DFT results

famatinite In$_{0.25}$Ga$_{0.75}$As by evGW0 from r2SCAN -> E$_{g}$^dir (evGW₀) 1.19 eV [experiment: In0.25Ga0.75As (alloy, F-43m): band gap 1.18 eV (film, strained on GaAs, optical measurement)]
TlBi2GaO6 [Pcc2] by r2SCAN -> crystal density 8.57 g/cm³, signed distance to the hull of all other phases (positive above) 46 meV atom⁻¹, cohesive energy E$_{c}$ 3.97 eV per atom
V$_{2}$CuAg$_{5}$O$_{8}$ (11-2) surface [P1, #1] by r2SCAN -> surface energy γ 0.5 J/m2
Hg$_{8}$CrP$_{15}$ [P3m1, #156] by r2SCAN -> maximum local magnetic moment 3.01 μ_B, magnetisation μ$_{0M}$ 0.00 T, ferromagnetic stabilization energy relative to the lowest competing magnetic order -5 meV per magnetic atom
Ca$_{2}$Sr$_{2}$Ba$_{2}$RbH$_{5}$S$_{4}$ [I4/mmm, #139] by r2SCAN -> magnetic moment per atom 0.0 μB per atom
WO$_{3}$ (11-20) surface [P6$_{3}$, #173] by r2SCAN -> E$_{vac}$ − E$_{VBM}$ 8.5 eV
Ti$_{32}$PtBa$_{7}$O$_{72}$ [Amm2, #38] by r2SCAN -> formation enthalpy -3.3 eV per atom
LaCa$_{4}$Sr$_{8}$Ba$_{4}$AsS$_{16}$ [I4/m, #87] by r2SCAN+rVV10 -> average volume per atom 28 Å³ per atom
MgFe2O4 [Imma] by r2SCAN -> formation enthalpy -2.1 eV per atom [experiment: MgFe2O4 (magnesioferrite, Fd-3m): formation enthalpy -1427 kJ/mol, or -2.1135 eV/atom (298.15 K)]
ThLa$_{22}$SrOTe$_{47}$ (001) surface [P1, #1] by r2SCAN -> energy of hydrogen adsorption with the regularized-restored SCAN (r²SCAN) functional 0.03 eV, ΔE_NH$_{2}$* (r2SCAN) -0.88 eV, difference in adsorption energy (H minus NH$_{2}$) at the r2SCAN level 0.92 eV
AuCa$_{16}$Cs$_{15}$I$_{16}$Br$_{32}$ [Cm, #8] by r2SCAN0 -> formation enthalpy -2.1 eV per atom
LiNbO3-type ZnPbO$_{3}$ (01-15) surface by r2SCAN -> surface energy γ 1.2 J/m2
AgZn$_{2}$As$_{2}$O$_{8}$ [P-1, #2] by HSE06 -> calculated E$_{gap}$ 2.2 eV
AgBa$_{2}$AsSe (10-12) surface [P6$_{3}$/mmc, #194] by r2SCAN+rVV10 -> surface energy γ 0.8 J/m2
Zr$_{3}$Sc$_{2}$N$_{4}$ [P-3m1, #164] by r2SCAN (remark: the magnetic order is undecided) -> maximum local magnetic moment 0.06 μ_B, magnetisation μ$_{0M}$ 0.04 T, magnitude of the spin polarisation P at the Fermi energy 30 %
β-VLi$_{3}$O$_{4}$ by DD-r2SCANH -> calculated E$_{gap}$ 7.6 eV [experiment: optical gap 3.87 eV (single crystal, UV-visible transmission edge)]
RuNiTa$_{2}$ (221) surface [Cmcm, #63] by r2SCAN -> electron work function 4.5 eV
Sn$_{16}$Zn$_{16}$As$_{8}$P$_{23}$N [P2, #3] by r2SCANh -> formation enthalpy -0.3 eV per atom
Ag$_{2}$Rb$_{11}$Cs$_{2}$P$_{5}$ [P6$_{3}$/mmc, #194] by r2SCAN+rVV10 -> formation enthalpy -0.4 eV per atom
GaMo$_{2}$N [Cmcm, #63] by r2SCAN -> magnetic moment per atom 0.0 μB per atom
Au$_{2}$Ir$_{4}$Sc$_{5}$Na [P4/mmm, #123] by r2SCAN -> Wulff-averaged surface energy 1.09 J/m2, percentage area of the main crystallographic form in the equilibrium habit 52 %, flatness of the Wulff construction 2.37, particle elongation (Gibbs–Wulff construction) 1, sphericity of the Wulff shape 0.80, 5 nm particle formation energy -0.771 eV per atom
YB$_{3}$O$_{6}$ [P2$_{1}$/c, #14] by r2SCAN -> crystal density 3.76 g/cm³, signed distance to the hull of all other phases (positive above) 2 meV atom⁻¹, cohesive energy E$_{c}$ 6.94 eV per atom
Zr$_{9}$Y$_{20}$N$_{32}$ [R32, #155] by HSE06 -> calculated E$_{gap}$ 1.6 eV
W9Se6S11 [C2/m] by r2SCAN+rVV10 -> crystal density 8.16 g/cm³, signed distance to the hull of all other phases (positive above) 74 meV atom⁻¹, cohesive energy E$_{c}$ 5.55 eV per atom